Calculations on orthorhombic Li3Sc3Ag3AlGa2 (Imm2, no. 44) with rev-vdW-DF2 (remark: doubtful: it includes the strain energy of another functional's geometry) yield an excess enthalpy over a mechanical mixture of F-43m LiScAgAl and F-43m LiScAgGa of -0.059 meV atom⁻¹.
With PET-OMat-S (machine-learned potential), we obtain for trigonal AgAuIn2 (P-3m1, no. 164) a cell volume per atom of 24 Å^3/atom.
Calculations on monoclinic MgZnHfTiN4 (P2/m, no. 10) (biaxially strained by -1.2% in the (001) plane) with DFT-PBEsol yield a cell volume per atom of 10 Å^3/atom.
Calculations on tetragonal Co3AsTe4 (I-42m, no. 121) with DFT-PBEsol yield a cell volume per atom of 23 Å^3/atom.
With DFT-HSE06, we obtain for Ba2ZnWO6 (Fm-3m) (+3.6% biaxial strain in the (110) plane) (remark: doubtful: two programs disagree under PBEsol) a lowest zone-centre optic mode frequency (negative when imaginary) of -46.62 cm⁻¹.
With DFT-r2SCAN, we obtain for 3R-CuAlO2 (uniaxial strain ε = +0.8% along [11-20]) (remark: without LO-TO splitting) a top zone-centre optical mode of 771 cm⁻¹. As measured, unstrained CuAlO2 (rhombohedral delafossite, R-3m) has a highest zone-centre phonon of 767.2 cm⁻¹ (Raman spectroscopy).
With DFT-r2SCAN, we obtain for BaIrSiO6 (P312) (-2% uniaxial strain along [11-20]) a near-Fermi-level density of states (DOS, window half-width ≈ 0.2 eV) of 0.197 states/eV per atom, a spin polarisation in the vicinity of the Fermi level of 65.67 %, a highest spin magnetic moment among all atomic sites of 1.262 μB, a strain energy of 2.748 meV atom⁻¹ and a uniaxial stress (tension positive) of -3.133 GPa.
With DFT-r2SCAN, we obtain for orthorhombic TeO2 (Ima2, no. 46) a calculated direct gap Eg,dir of 3.281 eV. When TeO2 (alpha-TeO2 (paratellurite), P41212) is measured, the smallest direct gap is 3.79 eV (powder, diffuse reflectance spectroscopy).
With rVV10, we obtain for trigonal GaB2N2P (P3m1, no. 156) (lattice fixed to that of AlB2N2P) a calculated energy gap of 0.0 eV.
With TPSSh, we obtain for Ga2Te3 (Cm) a calculated energy gap of 0.8 eV. In the lab, Ga2Te3 (sphalerite, F-43m) shows a band gap of 1.35 eV (298 K).
Calculations on monoclinic HfO2 (biaxially strained by +2% in the (010) plane) with DFT-r2SCAN yield a largest Hf–ligand distance in the first coordination shell of 2.297 Å and a (010) out-of-plane strain of -1.719 %.
With DFT-r2SCAN, we obtain for rhombohedral CaBi2SnO6 (R3, no. 146) a cell volume per atom of 15 Å^3/atom.
Calculations on tetragonal Ba2Sr2Pd (P4/mmm, no. 123) with DFT-PBEsol yield a bulk modulus K of 19 GPa.
Calculations on tetragonal K2TeBr4I2 (I4/m, no. 87) with DFT-r2SCAN yield an effective mass of electrons of 0.63 m0.
With PBEsol+SOC, we obtain for tetragonal ScTiCu (P4/nmm, no. 129) (remark: doubtful: it includes the strain energy of another functional's geometry) a formation energy of -0.1 eV atom⁻¹.
With DFT-r2SCAN, we obtain for triclinic CuAg3Si2Se6 (P1, no. 1) a formation energy of -0.3 eV atom⁻¹.